First-principles data

Within optB88-vdW, CsRbKAt3 (space group C2/m) is found to have a hole effective mass (harmonic mean over directions) of 0.917 mₑ and an energy relative to the composition-weighted average of CsK2At3 and CsRb2At3 in their P-3m1 forms of 2.139 meV atom⁻¹.
NiSe2 (space group #164) (biaxially strained by -2.4% in the (0001) plane) was studied in HSE06+D3(BJ), where its V/N equals 16.4 A^3/atom. As measured, unstrained NiSe2 (Pa-3) has a volume of 17.65 Å³/atom (diffraction).
CdO (space group #176) was studied in hybrid DFT (HSE06), where its calculated band gap Eg equals 1.49 eV. When CdO (Fm-3m) is measured, the band gap is 0.8 eV.
GaAlN2 (space group #166) ([0001], [1-100] shear strain component = +4.5%) was studied in MACE-MPA-0 (machine-learned potential), where its elastic strain energy equals 5.949 meV atom⁻¹ and its σ_shear equals 4.697 GPa.
Within DFT (r2SCAN), Pb6HgS6Se (space group #160) is found to have a V/N of 33.9 A^3/atom.
Within DFT (r2SCAN), Sr2PdO3 (space group #71) is found to have a V/N of 15.1 A^3/atom. Experiment gives it a volume of 15.10 Å³/atom (diffraction).
Ba2HfTiRh2Sb4 (space group #21) was studied in hybrid DFT (HSE06), where its V/N equals 26.5 A^3/atom.
Zn2SiGeSe6 (space group #146) (+1.5% [0001] uniaxial strain, lateral dimensions fixed) was studied in DD-r2SCANH, where its calculated smallest direct gap equals 1.206 eV.